optB86b-vdW gives the (010) facet of Ca2MgWN4 (Pmn2_1) (slab thickness = 12.8 Å) a calculated VBM–CBM gap of 1.36 eV.
DFT-HSE06 predicts that NiS6F2 (C2/m) (remark: not the ground state; doubtful: the k-points may have missed a band edge, or a crossing of bands) has a calculated VBM–CBM gap of 2.34 eV.
vdW-DF-C09 gives SnSiBi2Te6 (P31m) (remark: doubtful: the gap is so narrow that the bands may be crossed or inverted) a calculated VBM–CBM gap of 0.04 eV.
HSEsol gives the (001) facet of MgHf5Ir6 (Immm) (slab thickness = 6.5 Å) a calculated VBM–CBM gap of 0.00 eV.
DFT-PBEsol predicts that the (010) facet of AuAgBiSe3 (P2_1/m) (slab thickness = 8.2 Å) has a calculated VBM–CBM gap of 0.70 eV.
HSE12 predicts that the (100) surface of BeZn2Te3 (Imm2) (4.2 Å film) has a calculated VBM–CBM gap of 3.61 eV.
TM gives the (001) facet of Pd3CuZn (Cmcm) (slab thickness = 8.1 Å) a calculated VBM–CBM gap of 0.00 eV.
DFT (LDA) predicts that the (001) facet of AgZn4 (C2/m) (slab thickness = 11.6 Å) has a calculated VBM–CBM gap of 0.00 eV.
HSE06@PBE predicts that the (110) facet of LaSO (Cmce) (slab thickness = 10.7 Å) has a calculated VBM–CBM gap of 2.90 eV. In the lab, LaSO (Cmce) shows an optical gap of 2.56 eV (the onset of absorption within the sulphur pairs, at an unstated temperature, by diffuse reflectance, on a powder).
DFT-HSE06 predicts that Be2SnSiSb2As2 (P1) has a calculated VBM–CBM gap of 0.74 eV.
DFT-r2SCAN gives Cd2Zn3S3Se2 (Imm2) a calculated VBM–CBM gap of 1.62 eV.
HSE06@PBE predicts that the (11-20) facet of InAlPSb (P3m1) (slab thickness = 8.5 Å) has a calculated VBM–CBM gap of 1.85 eV.
r2SCAN50 gives Mg4CdBeS3Te3 (Cm) a calculated VBM–CBM gap of 5.06 eV.
DFT-HSE06 gives the (11-20) facet of CoCu2 (P-6m2) (slab thickness = 3.7 Å) a calculated VBM–CBM gap of 0.00 eV.
DFT-HSE06 gives Ca2C2At (C2/c) a calculated VBM–CBM gap of 0.00 eV.
DFT-HSE06 predicts that the (100) facet of CaScAuTe3 (P2_1/m) (slab thickness = 7.8 Å) has a calculated VBM–CBM gap of 0.00 eV.